Computed values

Q: What does rSCAN give for LaAlF6 (Fm-3m) (-2% uniaxial strain along [110])?
A: The computed lowest direct band-gap energy E_dir is 7.354 eV.

Task: estimate the TASK result for C4H12Br6O4Ta2 (P-1, no. 2) (at a pressure of 0.5 GPa).
Answer: computed lowest direct band-gap energy E_dir 3.354 eV

Q: What does GW (G₀W₀@HSE06) give for silver thiogallate (AgGaS2) (P3m1, no. 156) (+1.5% uniaxial strain parallel to [11-20])?
A: The computed lowest direct band-gap energy E_dir is 2.148 eV.
Experiment gives unstrained AgGaS2 (I-42d) a band gap of 2.7 eV.

Task: estimate the HSE06+D3 result for C13H6F3I2N (P212121, no. 19) (at a pressure of 2 GPa).
Answer: computed lowest direct band-gap energy E_dir 2.942 eV and hole effective mass (harmonic mean over directions) 1.425 m_0

Task: estimate the DFT (LDA) result for yttrium(III) sulfide (Y2S3) (Fddd, no. 70) (biaxially strained by +2% in the (001) plane).
Answer: computed lowest direct band-gap energy E_dir 1.656 eV
In experiments on unstrained Y2S3 (monoclinic, P21/m), the band gap is 2.58 eV.

Q: What does revPBE0 give for 3R-CCl2Lu2 (+2% uniaxial strain parallel to [1-100])?
A: The computed lowest direct band-gap energy E_dir is 2.603 eV.

Q: What does DFT-HSE06 give for Rb2SrCaAsP (Pm) (-1.5% uniaxial strain along [100])?
A: The computed lowest direct band-gap energy E_dir is 2.028 eV, the hole effective mass (harmonic mean over directions) is 1.046 m_0, the energy difference ΔE with respect to the unstrained lattice is 0.711 meV per atom and the uniaxial stress σ (positive in tension) is -0.399 GPa.

Task: estimate the DFT-PBEsol result for CdLi2Si (F-43m, no. 216) (with the lattice vectors of Li2ZnSi) (remark: doubtful: the gap is so narrow that the bands may be crossed or inverted).
Answer: computed lowest direct band-gap energy E_dir 1.031 eV

Task: estimate the r2SCAN+D3(BJ) result for BeCl6GeKNa (R3, no. 146) (biaxially strained by +2% in the (0001) plane).
Answer: computed lowest direct band-gap energy E_dir 4.724 eV

Task: estimate the DD-r2SCANH result for C22H12N2O2S (P-1, no. 2).
Answer: computed lowest direct band-gap energy E_dir 2.507 eV

Task: estimate the DFT-HSE06 result for copper(I) dicyanamide (CuC2N3) (Pnma, no. 62) (biaxially strained by -1% in the (001) plane) (remark: doubtful: it relaxed to a cell whose proportions differ from the given one's by over 8%).
Answer: computed lowest direct band-gap energy E_dir 4.701 eV, energy difference ΔE with respect to the unstrained lattice 0.896 meV per atom and mean in-plane stress σ∥ (positive = tensile) -0.294 GPa

Q: What does mBJ give for C3H3IN2O3 (P21/m, no. 11) (at a pressure of 4.5 GPa)?
A: The computed lowest direct band-gap energy E_dir is 2.834 eV.

Task: estimate the HSE06+D3 result for Br3Se (Cm, no. 8) (with the lattice vectors of TeBr3).
Answer: computed lowest direct band-gap energy E_dir 2.301 eV

Q: What does DFT-PBEsol give for Mg2CdZnS4 (Cm)?
A: The computed lowest direct band-gap energy E_dir is 2.037 eV.

Q: What does DD-r2SCANH give for CdI2-type nickel dioxide?
A: The computed lowest direct band-gap energy E_dir is 2.392 eV.

Q: What does mBJ give for Cl6KNa2Y (R3, no. 146) (+3% biaxial strain in (0001), no Poisson relaxation)?
A: The computed lowest direct band-gap energy E_dir is 6.482 eV.

Task: estimate the DD-r2SCANH result for Ca3Ga3O14Sn2V (P321, no. 150) (with the lattice vectors of Ca3Al3Sn2VO14).
Answer: computed lowest direct band-gap energy E_dir 3.975 eV and median energy of optical transitions 10.24 eV

Task: estimate the N12 result for potassium hydrogen difluoride (KHF2) (C2/m, no. 12) (with the lattice vectors of TlHF2).
Answer: computed lowest direct band-gap energy E_dir 7.063 eV

Task: estimate the r2SCAN0 result for BeAg2GeO4 (I-4).
Answer: computed lowest direct band-gap energy E_dir 3.588 eV

Q: What does r2SCAN+D3(BJ) give for CH7F5N6O2S (P-1, no. 2)?
A: The computed lowest direct band-gap energy E_dir is 3.997 eV.

Task: estimate the PBEsol+D3(BJ) result for wurtzite silicon carbide (starting prototype: wurtzite).
Answer: computed lowest direct band-gap energy E_dir 3.880 eV
In experiments on SiC (cubic, F-43m), the smallest direct gap is 6.0 eV (300 K).

Q: What does DFT-PBEsol give for CaAgAs (P63mc) (remark: doubtful: the gap is so narrow that the bands may be crossed or inverted)?
A: The computed lowest direct band-gap energy E_dir is 0.086 eV.

Q: What does DD-RSH-CAM give for Al3GaMg2O8 (R3m, no. 160) (biaxially strained by -2.4% in the (10-10) plane)?
A: The computed lowest direct band-gap energy E_dir is 7.878 eV.

Q: What does LC-ωPBE give for MgSiO3 post-perovskite (Cmcm) (at 4.5 GPa)?
A: The computed lowest direct band-gap energy E_dir is 13.46 eV and the median energy of optical transitions is 22.32 eV.
In experiments on MgSiO3 (enstatite, Pbca) at ambient pressure, the band gap is 8.8 eV (300 K, normal-incidence specular reflectance).

Task: estimate the LAK result for Cl4H2Si2 (P21/c, no. 14).
Answer: computed lowest direct band-gap energy E_dir 5.180 eV

Q: What does HSE06+D3 give for ClH3LiN (P21, no. 4)?
A: The computed lowest direct band-gap energy E_dir is 6.581 eV and the hole effective mass (harmonic mean over directions) is 1.755 m_0.

Q: What does SOGGA11 give for delta-GaSe (P63mc) (-2.4% uniaxial strain along [1-100])?
A: The computed lowest direct band-gap energy E_dir is 1.895 eV.
In experiments on GaSe (P63mc), the band gap is 2.3 eV (film, 3 layers, 77 K, scanning tunnelling spectroscopy).

Q: What does HSE06+D3(BJ) give for C4H10Se (P1, no. 1)?
A: The computed lowest direct band-gap energy E_dir is 4.750 eV.

Task: estimate the r2SCANh result for thortveitite (scandium disilicate) (C2/m, no. 12) (at a pressure of 5 GPa).
Answer: computed lowest direct band-gap energy E_dir 6.319 eV

Task: estimate the TPSSh result for Ag3RbS2 (C2/m, no. 12).
Answer: computed lowest direct band-gap energy E_dir 1.060 eV

Task: estimate the DD-r2SCANH result for C14H4S12 (P-1, no. 2).
Answer: computed lowest direct band-gap energy E_dir 2.985 eV

Q: What does HSE06+D3(BJ) give for C9H7P3 (P-1, no. 2) (with the lattice vectors of C9H7As3)?
A: The computed lowest direct band-gap energy E_dir is 1.633 eV.